DFT results

| compound | space group | case | method | remark | result | expt. |
|---|---|---|---|---|---|---|
| Fe5Co9NiSi5(0 1 0) surface | No. 31 | - | r²SCAN | on (010), O next to Co and Fe, H to Co, Fe and Ni | energy of H2O's fragments side by side in r2SCAN -0.74 eV | - |
| chalcopyrite ZnGeSb2 | - | - | HSEsol | - | volume 27.7 Å³ per atom | - |
| ordered ZnIn0.5Al0.5AsS | No. 4 | - | r²SCAN | - | volume 22.5 Å³ per atom | - |
| KYS2 | No. 166 | - | HSE06 | - | computed band gap 3.29 eV | KYS2 (R-3m): band gap = 4.01 eV (doped, band edge in photoluminescence excitation) |
| Er5TlGa2 | I4/mcm | - | r²SCAN | 4f moments left out | net magnetic moment 0.00 μB per atom | - |
| SbSe2 | C2/m | - | HSE06 | - | computed band gap 1.22 eV | - |
| PbLaRhTiO6 | No. 146 | Al substitutional on Ti | the study of a defect (r²SCAN, against HSE06's band edges, with one trapped carrier's self-interaction removed) | - | defect's formation energy in mid-gap, under the growth that favours it 0.14 eV | - |
| Sc3Pb2N2 | No. 164 | - | r²SCAN | - | net magnetic moment 0.00 μB per atom | - |
| Bi4Cu4O4S5 | P2/m | - | r²SCAN+rVV10 | - | formation energy -0.73 eV per atom | - |
| MgAl4N4 | No. 166 | - | r²SCAN | - | net magnetic moment 0.00 μB per atom | - |
| CsHS4 | No. 1 | - | r²SCAN+rVV10 | - | shear modulus 8 GPa; Young's modulus 19 GPa | - |
| orthorhombic LaGaO3 | Pnma | (010) surface | r²SCAN | - | surface energy 1.31 J/m² | - |